Computed values

In experiments on YTaO4 (C2/c), the band gap is 5.0 eV (transmittance) and the optical gap is 5.0 eV (single crystal, absorption edge from Tauc plots of polarized transmittance). In experiments on YTaO4 (phase not stated), the density is 7.5 g/cm³ (Nb-activated phosphor). Calculations on fergusonite yttrium tantalate (space group No. 15) with r²SCANh yield a calculated smallest direct gap of 5.72 eV, a calculated band gap with SOC of 5.55 eV, a crystal density of 7.58 g/cm3 and an energy relative to competing phases of -63 meV per atom.
Calculations on VP2O7 (space group No. 11) with DFT-PBE yield a ΔH_f of -2.02 eV atom⁻¹.
With DFT (r2SCAN), we obtain for TlAlO2 (space group R32) a ΔH_f of -2.33 eV atom⁻¹.
Calculations on CrReB (space group No. 127) with DFT (r2SCAN) yield a volume of 10.5 Å³/atom.
As measured, YbOCl (R-3m) has a saturation moment per atom of 0.5667 μB (layered trigonal R-3m, single crystal, in a saturating field, in the basal plane, 1.8 K, vibrating sample magnetometry). Calculations on YbOCl (space group R-3m) with DFT (r2SCAN) (remark: the magnetic order is undecided) yield a net magnetic moment μ of 0.33 μ_B/atom.
Calculations on lead(II) fluoride (space group No. 129) with DFT-PBE yield a net magnetic moment μ of 0.00 μ_B/atom.
Calculations on K2CrBr4 (space group No. 123) with r²SCAN+rVV10 yield a net magnetic moment μ of 0.00 μ_B/atom.
Calculations on BeAlAsTe (space group No. 156) with hybrid DFT (HSE06) yield a calculated smallest direct gap of 2.56 eV.
When Zr3N4 (cubic (c-Zr3N4), I-43d) is measured, the density is 7.15 g/cm³. Calculations on zirconium(IV) nitride (space group No. 176) with DFT-PBE yield a crystal density of 5.17 g/cm3, an energy relative to competing phases of 107 meV per atom and a cohesive energy of 7.10 eV atom⁻¹.
In experiments on MnFeCrO4 (spinel, Fd-3m), the saturation moment per atom is 0.03 μB. Calculations on MnFeCrO4 (space group No. 74) with DFT (r2SCAN) yield a maximum local magnetic moment of 3.87 μB, a μ_0M of 0.47 T and an E(lowest non-FM order) − E(FM) of -268.1 meV per magnetic atom.
With DFT-PBE, we obtain for LuIr2Si (space group No. 166) a ΔH_f of -0.95 eV atom⁻¹.
With DFT (r2SCAN), we obtain for Lu2Ni2Sn (space group No. 127) a net magnetic moment μ of 0.00 μ_B/atom.
Calculations on Th4Mn6Ge4C3 (space group C2/m) with DFT (r2SCAN) yield a volume of 17.5 Å³/atom.
In experiments on ZrS3 (P21/m), the density is 3.66 g/cm³ (monoclinic, 298 K). With DFT (r2SCAN), we obtain for ZrS3 (space group P21/m) a crystal density of 3.59 g/cm3, an energy relative to competing phases of -74 meV per atom and a cohesive energy of 5.06 eV atom⁻¹.
Calculations on Tl2BiF5 (space group No. 11) with a fit to the RPA's screening (on r²SCAN's bands) yield an inverse screening length of 1.25 Å⁻¹.
With DFT (r2SCAN), we obtain for Au2As2O7 (space group Imm2) a net magnetic moment μ of 0.00 μ_B/atom.
With hybrid DFT (HSE06), we obtain for Cs2NaI (space group No. 166) a ΔH_f of -0.78 eV atom⁻¹.
With DFT (r2SCAN), we obtain for NaMnSi2O6 pyroxene a calculated smallest direct gap of 1.02 eV.
With DFT (r2SCAN), we obtain for KV(SO4)2 (space group No. 148) a net magnetic moment μ of 0.17 μ_B/atom.
With hybrid DFT (HSE06), we obtain for VRe2O8 (space group No. 164) a calculated smallest direct gap of 1.74 eV.
Calculations on Y2Ir5B4 (space group No. 69) with DFT (r2SCAN) yield a calculated VBM–CBM gap of 0.00 eV.
With r²SCAN, of the electrons alone, at long wavelengths, we obtain for Lu2Ti2O5Se2 (space group No. 139) a RI of 2.644 and a Δn of 0.111.
With DFT (r2SCAN), we obtain for Mg2Ni3GaO8 (space group R3m) a maximum local magnetic moment of 0.84 μB, a μ_0M of 0.25 T and an E(lowest non-FM order) − E(FM) of 5 meV per magnetic atom.
Calculations on Ca2TiO4(103) surface (space group No. 14) with DFT (r2SCAN) yield an ionization energy of 5.87 eV.